Compound	Space group	measured	Method	Calculated bandgap [eV]
trigonal Ca₂SBr₂	P3̄m1	-	HSE	4.52
BaAg2ZrSe4	P2	-	r²SCAN	1.85
hexagonal Al₄SiC₄	P6₃mc	band gap 2.5 eV (hexagonal wurtzite-type Al4SiC4, phase modulated spectroscopic ellipsometry)	HSE	1.05
MgBeSe2	I-42d	-	DD-r²SCANH with spin-orbit coupling	4.21
tetragonal RbSc₂F₇	P4/mmm	-	HSE	8.63
orthorhombic Li₂MnOS	Imma	-	HSE	2.79
trigonal Lu₂TeO₆	P321	-	DD-r²SCANH with spin-orbit coupling	6.42
tetragonal LiGeBO₄	I4̄	-	HSE	6.83
tetragonal ZnGe₂P₂	I4₁/amd	-	HSE	0.17
tetragonal Rb₃MgH₅	I4/mcm	-	an optimally tuned hybrid with spin-orbit coupling	5.80
hexagonal Cr₂IrN	P6̄m2	-	r²SCAN	0.00
hexagonal TaWB₆	P6₃/mmc	-	r²SCAN	0.00
chalcopyrite CuAlTe₂	-	band gap 2.18 eV (single crystal, 80 K, absorption edge from transmission and reflection)	r²SCAN	1.65
orthorhombic CsMoO₃Cl	Pnma	-	r²SCAN	4.40
rhombohedral BeHfO₃	R3̄c	-	PBE0	7.17
monoclinic LaNiBi₂	P2₁/m	-	r²SCAN	0.00
orthorhombic Sr₂Mn₂BiAs₃	Imm2	-	r²SCAN	0.12
Rb3Cu2Ge2Cl13	Pmm2	-	HSE	0.69
cubic RbNa₂Bi	Fm3̄m	-	r²SCAN	0.53
monoclinic CaY₂Se₄	P2/m	-	HSEsol	1.85
tetragonal Na₃LaBi₂	I4̄2d	-	HSE	1.54
tetragonal AgLaS	P4/nmm	-	HSE	0.00
chalcopyrite ZnSiP₂	I4̄2d	band gap 2.1 eV (chalcopyrite, earlier experiments on single crystals)	r²SCANh	2.04
RhPd2H5	P3m1	-	r²SCAN	0.00